* LiGaSe2 [I-42d]: evGW0@r2SCAN theoretical E_g (direct) 3.908 eV [measured: band gap 3.4 eV (powder, optical band gap)]
* Mg3ScAg4 [P4/mmm]: SOGGA frequency of the lowest Γ-point optical mode (negative values denote imaginary frequencies) 46.86 cm⁻¹
* Ca2Tl3Al [Cm]: BEEF-vdW atomic volume 29.3 Å³ per atom
* Fr3OBr [P63/mmc]: r2SCAN+D3(BJ)-ATM (remark: doubtful) harmonic mean of the directional hole effective masses 1.968 m_0